ordered PbGe0.5Si2.5 (space group Cm, no. 8), ε_[010] = -2%, uniaxial by r2SCAN+rVV10 -> calculated bandgap energy 0.00 eV
TaSi3C3Sn (space group Pmm2) by DFT (PBEsol) -> calculated bandgap energy 0.00 eV
LiFePO4 (space group Pnma) by PBE+D2 (remark: not the ground state) -> calculated bandgap energy 0.28 eV
In3P2As (space group P3m1, no. 156), +1% (0001) biaxial strain by PBE0 -> calculated bandgap energy 1.81 eV
cadmium indium telluride (space group C2, no. 5) by rSCAN -> calculated bandgap energy 1.29 eV; vs observed: CdIn2Te4 (I-4): band gap 1.26 eV
chalcopyrite copper aluminum disulfide by PBEsol0 -> calculated bandgap energy 3.72 eV; vs observed: band gap 3.35 eV
Hf2TiVO8 (space group Cm) by DFT (r2SCAN) -> calculated bandgap energy 0.67 eV
ordered Ga0.5Al1.5O3 (space group R-3, no. 148), ordered R-3 structure with 50% unlike-atom pairs by PBEsol+D3 -> calculated bandgap energy 4.82 eV; vs observed: Ga0.5Al1.5O3 (alloy, R-3c): band gap 7.88 eV (film, XPS energy-loss onset)
ε-lutetium sulfide by HSE06@PBE -> calculated bandgap energy 3.57 eV; vs observed: band gap 3.44 eV (295 K, optical absorption edge)
AlTa2IrCo8 (space group Cm) by DFT (PBE) -> calculated bandgap energy 0.00 eV
indium tantalum oxide InTaO3 (space group R32, no. 155) by HSEsol -> calculated bandgap energy 0.24 eV
PTeSbSe2, 2D slab by hybrid DFT (HSE06) (remark: doubtful: the step to a band edge, which was taken from another method's bands, may not hold here) -> calculated bandgap energy 0.43 eV